{"compound": "tetragonal Ag2CuCoCa4N2", "space_group": "I4/mmm", "system": "keeping the Sr4CoCuAg2N2 lattice", "method": "BEEF-vdW", "magnetization M [Bohr magnetons per atom]": 0.13}
{"compound": "tetragonal Au2Ni4MnMgN2", "space_group": "I4/mmm", "system": "under biaxial strain of -1% in the (100) plane", "method": "vdW-DF-cx", "remark": "not the ground state", "magnetization M [Bohr magnetons per atom]": 0.35}
{"compound": "orthorhombic CoFe", "space_group": "Amm2", "method": "DFT (PBEsol)", "remark": "doubtful", "magnetization M [Bohr magnetons per atom]": 0.20, "experiment": "Fe0.5Co0.5 (Pm-3m): saturation moment per atom 2.42 μB (magnetization)"}
{"compound": "monoclinic Pb2RuMgO6", "space_group": "C2/m", "method": "DFT (PBEsol)", "magnetization M [Bohr magnetons per atom]": 0.13}
{"compound": "tetragonal Pt8Co", "space_group": "I4/mmm", "system": "under biaxial strain of +0.75% in the (001) plane", "method": "hybrid DFT (HSE06)", "magnetization M [Bohr magnetons per atom]": 0.57}
{"compound": "tetragonal AlIr2MnY", "space_group": "I-4m2", "method": "HSEsol", "remark": "not the ground state", "magnetization M [Bohr magnetons per atom]": 0.85}
{"compound": "trigonal VSSe", "space_group": "P3m1", "method": "MS-B86bl", "magnetization M [Bohr magnetons per atom]": 0.32}
{"compound": "orthorhombic FeCaSrBaO5", "space_group": "Imm2", "system": "pressure: 8 GPa", "method": "DFT (PBEsol)", "remark": "doubtful", "magnetization M [Bohr magnetons per atom]": 0.25}
{"compound": "MnIr2", "space_group": "Cmmm", "method": "OFR2", "magnetization M [Bohr magnetons per atom]": 0.86}
{"compound": "tetragonal SnCeMg", "space_group": "I4/mmm", "system": "under biaxial strain of +1% in the (100) plane", "method": "DFT (LDA)", "magnetization M [Bohr magnetons per atom]": 0.28}
{"compound": "tetragonal FeMnSi4", "space_group": "P4/mmm", "method": "TM", "magnetization M [Bohr magnetons per atom]": 0.10}
{"compound": "rhombohedral Cu3Rh2", "space_group": "R-3m", "method": "AM05+SOC", "magnetization M [Bohr magnetons per atom]": 0.31}
{"compound": "tetragonal FeRu2Nb", "space_group": "I4/mmm", "method": "DFT (LDA)", "magnetization M [Bohr magnetons per atom]": 1.09}
{"compound": "hexagonal InMn", "space_group": "P6/mmm", "method": "DFT (PBEsol)", "magnetization M [Bohr magnetons per atom]": 1.38}
{"compound": "cubic ZnIrBa2O6", "space_group": "Fm-3m", "system": "under biaxial strain of +2% in the (001) plane", "method": "vdW-DF-cx", "remark": "not the ground state", "magnetization M [Bohr magnetons per atom]": 0.26}
{"compound": "cubic GaCo2Ge", "space_group": "Fm-3m", "method": "TM", "magnetization M [Bohr magnetons per atom]": 0.33}